[GGA-PBEsol] Ti₃Cu₄ in I4/mmm, #139, uniaxial strain ε = -0.5% along [001]: DOS within ~0.2 eV of E_F = 0.537 states/eV per atom, spin polarisation near the Fermi level = 3.46 %, max. atomic spin moment m_s = 0.245 μ_B, strain energy per atom = 0.143 meV atom⁻¹, axial stress under uniaxial loading (tensile positive) = -0.782 GPa [experiment: unstrained Ti3Cu4 (I4/mmm): ordered moment = 0.17 μB (single crystal, for Ti, 5 K, single-crystal neutron diffraction)]
[LDA] Sr₂AgAl in P4/mmm, #123 (remark: doubtful): DOS within ~0.2 eV of E_F = 0.675 states/eV per atom
[WC] ScZnGa₅ in P4/mmm, #123: DOS within ~0.2 eV of E_F = 0.337 states/eV per atom
[GGA-PBEsol] MoP in Pnma, #62: DOS within ~0.2 eV of E_F = 0.507 states/eV per atom, Hill shear modulus = 125.1 GPa, Hill-averaged Young's modulus = 315.9 GPa, energy per atom referenced to the WC-type structure = 87.95 meV atom⁻¹, Poisson's ratio ν_H in the Hill approximation = 0.263, polycrystalline longitudinal elastic wave velocity v_l = 7.230 km s⁻¹
[r²SCAN] LaPt₂Sn₂ in I4/mmm, #139: DOS within ~0.2 eV of E_F = 0.401 states/eV per atom, Drude ħω_p (rms average over x, y and z) = 5.388 eV, ab-plane unscreened plasma frequency = 6.090 eV, orientationally averaged ρλ figure of merit = 13.93 10⁻¹⁶ Ω m², resistivity–mean free path product in the basal plane = 10.92 10⁻¹⁶ Ω m², c-axis resistivity–mean free path product = 30.99 10⁻¹⁶ Ω m²
[revTPSS] Zr₄CN₂O in P2/m, #10: DOS within ~0.2 eV of E_F = 0.296 states/eV per atom
[r²SCAN] TiSSe in P3̄m1, #164: DOS within ~0.2 eV of E_F = 0.171 states/eV per atom
[HSE] Au₂AgPd₂Sn in P4̄m2, #115, keeping the Au₂AgIn₂Sn lattice: DOS within ~0.2 eV of E_F = 0.352 states/eV per atom
[optPBE-vdW] TiNiCu₂ in P4/nmm, #129: DOS within ~0.2 eV of E_F = 0.525 states/eV per atom
[HSE] In₂BiSe in R3̄m, #166: DOS within ~0.2 eV of E_F = 0.331 states/eV per atom, Fermi-surface average of v_F = 10.61 10⁵ m/s, Hill shear modulus = 14.13 GPa, Hill-averaged Young's modulus = 38.82 GPa, stiffness matrix element C11 = 69.00 GPa, stiffness matrix element C12 = 40.99 GPa
[r²SCAN] NbNiCu in I4mm, #107: DOS within ~0.2 eV of E_F = 0.454 states/eV per atom, Fermi-surface average of v_F = 2.210 10⁵ m/s
[rev-vdW-DF2] Cd₄BiTeSBr in I4̄m2, #119, keeping the Ca₄BiTeSBr lattice: DOS within ~0.2 eV of E_F = 0.432 states/eV per atom
[HSE] RuAl in P2/m, on the lattice of AgAl: DOS within ~0.2 eV of E_F = 0.686 states/eV per atom
[GGA-PBEsol] Pb3Hg2Se2Te3 in R3m: DOS within ~0.2 eV of E_F = 0.253 states/eV per atom
[GGA-PBEsol] Tl₃H₂Br in Immm, #71, under an applied pressure of 1.5 GPa: DOS within ~0.2 eV of E_F = 0.230 states/eV per atom
[r²SCAN] shandite-type Ni₃In₂Se₂, under an applied pressure of 16 GPa: DOS within ~0.2 eV of E_F = 0.448 states/eV per atom